Na2PdS2 (space group Cmc21, #36)
functional: optB86b-vdW
density: 3.62 g cm⁻³
decomposition energy (negative if stable): -27 meV/atom

OZn2Zr3 (space group P4132, #213), (111)-oriented surface
functional: RPBE
DFT-RPBE adsorption energy E_ads of H: -1.04 eV

B2 AlPd (space group Pm-3m, #221)
functional: r²SCAN
density: 7.80 g cm⁻³
decomposition energy (negative if stable): 35 meV/atom
E_coh: 4.74 eV/atom
density of states at the Fermi level: 0.30 per eV per atom
experiment: density 7.812 g/cm³ (cubic, phase stable above 1128 K, X-ray)

F48Sn7Ti8Zn (space group Fm-3m, #225)
functional: PBE0
theoretical E_g: 4.7 eV

B2 RuSc, (211)-oriented surface
functional: r²SCAN
work function: 3.7 eV

Ag4Ge2HgS7 (space group Cc, #9)
functional: r²SCAN
density: 5.24 g cm⁻³
decomposition energy (negative if stable): 3 meV/atom
E_coh: 3.18 eV/atom
experiment: density 5.321 g/cm³ (monoclinic, X-ray density)

CaMgTi2O6 (space group Pmc21)
functional: r²SCAN
magnetic moment per atom: 0.0 Bohr magnetons per atom

CoGa3 (space group P42/mnm, #136)
functional: HSE06
theoretical E_g: 0.0 eV
experiment: band gap 0 eV (tetragonal, a metal, no gap)

beta-BiCsS2 (space group P21/c, #14), (100)-oriented surface
functional: r²SCAN+rVV10
E_surf: 0.3 J/m^2

CdSb-type AsZn
functional: HSE06
theoretical E_g: 0.9 eV
experiment: band gap 0.9 eV (diffuse reflectance)

CsSeTl (space group P4/nmm, #129)
functional: r²SCAN+rVV10
theoretical minimum direct band gap: 1.27 eV

Co5Al4Ge (space group P4/mmm)
functional: r²SCAN
V/N: 12 Å3/atom

Pb2Pd5 (space group P4/mmm, #123), (112)-oriented surface
functional: r²SCAN
remark: on (112), nearest to Pd
r2SCAN E_act for surface dissociation of H2O (gas-phase initial state): 0.72 eV
r²SCAN barrier height ΔE‡ for dissociating adsorbed H2O: 1.10 eV
DFT-r2SCAN transition-state energy for bond cleavage in H2O: 0.72 eV
energy of dissociatively adsorbed H2O with adjacent fragments, using the r²SCAN functional: 0.19 eV

SrAl2O4 (space group P21)
functional: r²SCAN
position of the hole polaron level relative to the valence band edge: 2.50 eV
self-trapping energy for holes: 1.03 eV

B6Ba2O13Zn2 (space group P-1, #2)
functional: r²SCAN+rVV10
E_form: -2.7 eV/atom

LaNiZn (space group P-62m, #189), (11-21)-oriented surface, no spin
functional: r²SCAN
E_surf: 1.0 J/m^2

FeO6Sr2Ta (space group P21/c, #14)
functional: HSE06
theoretical E_g: 3.6 eV
experiment: FeO6Sr2Ta (alloy, Pnma): band gap 2.08 eV (nanostructure, diffuse reflectance)

Ni4FeS4 (space group I-42m), (112) surface
functional: r²SCAN
E_surf: 0.6 J/m^2

Sr2Bi2S5 (space group Pnma), neutral S vacancy
functional: r²SCAN
change in net magnetic moment per vacancy: 0.00 μB

ordered ScIn0.75Al0.25 (space group P4/mmm, #123)
functional: r²SCAN
density: 5.32 g cm⁻³
decomposition energy (negative if stable): 6 meV/atom
E_coh: 3.89 eV/atom
density of states at the Fermi level: 0.54 per eV per atom

RuScZn2 (space group I4/mmm, #139), neutral Sc vacancy (V_Sc)
functional: r²SCAN
change in net magnetic moment per vacancy: 0.00 μB

double perovskite Ba2MgO6Te
functional: HSE06
magnetic moment per atom: 0.0 Bohr magnetons per atom

SmZnGe (space group P63/mmc)
functional: r²SCAN
remark: 4f moments left out
magnetic moment per atom: 0.0 Bohr magnetons per atom

BaCa6O17P4 (space group R-3m, #166), (11-20)-oriented surface
functional: r²SCAN
E_surf: 0.9 J/m^2